First-principles data

GGA-PBEsol run on cadmium(II) selenide (R3m) finished: bulk modulus = 52 GPa; vs experiment: CdSe (P63mc): bulk modulus = 55 GPa
rVV10 run on CHI3 (P6_3), at 3 GPa finished: mean electron effective mass = 0.56 m_e
rVV10 run on C4 Cl3 Co1 O4 Pb1 (R3) finished: formation energy = -0.82 eV/atom
PET-OMat-S (machine-learned potential) run on Al1 Mo4 Ti1 W2 (R3m), R3m order with 75% unlike pairs finished: transverse speed of sound in a polycrystal = 2.561 km/s, elastic Debye temperature = 342.2 K
r²SCAN run on Pb3STeSe (C2/m), +2.4% biaxial strain in the (100) plane, other dimensions held finished: mean electron effective mass = 0.17 m_e
GGA-PBEsol run on Cu1 P1 S1 Si1 (R3m) finished: extinction coefficient at 193 nm = 2.351
ωB97X run on Bi1 Ga2 Sb1 (P-4m2), P-4m2 order with 33% unlike pairs finished: calculated band gap = 2.40 eV
r²SCAN run on Pb3 Se2 Sn2 Te3 (Imm2) finished: formation energy = -0.46 eV/atom
GGA-PBEsol run on Fe1 Pt9 W2 (P4/mmm) finished: elastic constant C13 = 237.4 GPa, elastic constant C33 = 368.3 GPa, elastic constant C44 = 132.0 GPa, largest spin moment on one atom = 3.205 μB, Poisson's ratio (Hill average) = 0.338, longitudinal speed of sound in a polycrystal = 4.556 km/s
rev-vdW-DF2 run on Pt2 S3 Se5 Sn2 (Pm) finished: formation energy = -0.38 eV/atom
DFT-LDA run on rhombohedral graphite (C) (R-3m), +1% uniaxial strain along [11-20] finished: volume = 8.4 Å³/atom; vs experiment: unstrained C (R-3m): volume = 8.74 Å³/atom (diffraction)
mBEEF run on Ag2 Au1 Sn4 (C2/m) finished: density of states within about 0.2 eV of the Fermi level = 0.378 states/eV per atom
r²SCAN run on In2Ga4PSb5 (Cm) finished: density = 5.420 g/cm³, mean distance to the nearest neighbour = 2.591 Å, lattice constant a = 22.65 Å, lattice constant b = 4.361 Å, lattice constant c = 7.555 Å, β of the conventional cell = 109.5 °
MACE-MPA-0 (machine-learned potential) run on O8 Si1 Zr3 (I-42m) finished: formation energy = -3.35 eV/atom
GGA-PBEsol run on O6 Pd2 Ti1 (P-31m) (remark: without LO-TO splitting) finished: highest zone-center phonon frequency = 703 cm-1
CHGNet 0.3.0 (machine-learned potential) run on chalcopyrite cadmium germanium diphosphide, +1.5% biaxial strain in the (001) plane finished: volume = 23.3 Å³/atom; vs experiment: unstrained CdGeP2 (I-42d): volume = 22.15 Å³/atom (diffraction)
HSE run on Ba2 Bi1 Cu4 Sn3 (P-4m2), on the lattice of Ba2Pd4Sn3Bi finished: calculated band gap = 0.00 eV
MACE-MPA-0 (machine-learned potential) run on Al4 La1 Os1 (Pmma), +2.4% biaxial strain in the (010) plane finished: energy relative to the unstrained cell = 10.02 meV/atom, mean in-plane stress, positive in tension = 3.275 GPa
GGA-PBEsol run on Cu2 In1 Te4 Y1 (P2/m) finished: formation energy = -0.47 eV/atom
optB88-vdW run on VPd6In (P4/mmm) finished: net magnetic moment = 0.07 μB/atom
GGA-PBEsol run on Ir2 Sc3 Zn1 (P4/mmm) (remark: without LO-TO splitting) finished: highest zone-center phonon frequency = 323 cm-1
SCAN run on Be3 Cd2 S3 Se2 (Imm2) (remark: doubtful: it includes the strain energy of another functional's geometry) finished: formation energy = -0.89 eV/atom
mBJ run on wolframite nickel(II) tungstate, at 8 GPa finished: net magnetic moment = 0.33 μB/atom
PET-MAD-S 1.6 (machine-learned potential) run on Br1 Cs2 F3 Pd1 (Amm2) finished: formation energy = -2.18 eV/atom